PBE+D3(BJ) gives ordered InP$_{0.625}$As$_{0.375}$ (space group Pm) (remark: doubtful: the gap is so narrow that the bands may be inverted) a hole mass (harmonic mean over directions) of 0.063 m_e.

PET-MAD-S 1.6 (machine-learned potential) predicts that ordered Sn$_{0.25}$Ge$_{0.25}$Si$_{0.5}$O$_{2}$ (space group Imm2) (under uniaxial strain of +0.5% in the [010] direction) has an energy relative to the unstrained cell of 0.313 meV/atom and a uniaxial stress, positive in tension of 2.160 GPa.

rev-vdW-DF2 gives Si2CGe (space group P-6m2) a formation energy of 1.2 eV/atom.

Experimentally, GeBi4Te7 (P-3m1) has a formation enthalpy of -191 kJ/mol, or -0.165 eV/atom (quantitative DTA). rev-vdW-DF2 gives GeBi$_{4}$Te$_{7}$ (space group P$\bar{3}$m1) a formation energy of -0.2 eV/atom.

GGA-PBE predicts that MnFe$_{2}$Ni$_{2}$ (space group I4mm) (under uniaxial strain of +1% in the [001] direction) has a density of states within about 0.2 eV of the Fermi level of 1.291 states/eV per atom, a spin polarisation near the Fermi level of 4.50 %, a largest spin moment on one atom of 2.322 μB, an energy relative to the unstrained cell of 0.588 meV/atom and a uniaxial stress, positive in tension of 1.978 GPa.

r²SCAN predicts that a two-dimensional (2D) nanosheet of CdTeMoO$_{6}$ (uniaxially strained in-plane by +1.5%, normal to a shortest lattice vector) has an electron affinity of 4.8 eV.

GGA-PBE gives ordered Sn$_{0.5}$Si$_{0.5}$C (space group P3m1) a calculated smallest direct gap of 1.990 eV.

GGA-PBE gives Ca$_{2}$SnTiO$_{6}$ (space group Pmm2) a shear modulus (Hill average) of 25.22 GPa, a Young's modulus (Hill average) of 69.41 GPa, a Poisson's ratio (Hill average) of 0.376, a longitudinal speed of sound in a polycrystal of 5.403 km/s and a transverse speed of sound in a polycrystal of 2.408 km/s.